Calculated properties

* Sr2WO5 [No. 15]: HSE12 calculated energy band gap 4.4 eV [measured: Sr2WO5 (Pna21): band gap = 4.0 eV (powder, UV-vis diffuse reflectance)]
* SrPb5S6 [No. 12]: LDA calculated energy band gap 0.9 eV
* NiB4 [No. 166], (0001) in-plane biaxial strain of -2%: PBEsol+DMFT calculated energy band gap 0.0 eV
* CdHg5Se2Te4 [Cm], at 2 GPa: r2SCAN+rVV10 calculated energy band gap 0.0 eV